DFT results

Within DFT-r2SCAN, InAl2As2Sb in P3m1 is found to have a mean atomic volume of 26.8 Å³ per atom. Within PET-MAD-S 1.6 (machine-learned potential), Na2SnGeCl6 in R3 is found to have a mean atomic volume of 30.5 Å³ per atom. Within HSE12s, Au3GaBi2 in I4/mmm is found to have a mean atomic volume of 24.0 Å³ per atom. Within HISS+SOC, rock-salt GaTe in Fm-3m (uniaxially strained by -3% along [111]) is found to have a mean atomic volume of 24.9 Å³ per atom. Measurements on unstrained GaTe (C2/m) find a volume of 29.94 Å³/atom (diffraction). Within N12, Pb3GaIn2Zn2Sr2 in C2 is found to have a mean atomic volume of 27.0 Å³ per atom. SrYZn4 in Immm was studied in DFT-HSE06, where its mean atomic volume equals 22.8 Å³ per atom. Within DFT-HSE06, BaPdNiGa in R3m is found to have a mean atomic volume of 22.5 Å³ per atom. Within PET-OMat-S (machine-learned potential), the Ir-Zn-Ga compound Ir2ZnGa in Fm-3m is found to have a mean atomic volume of 14.1 Å³ per atom.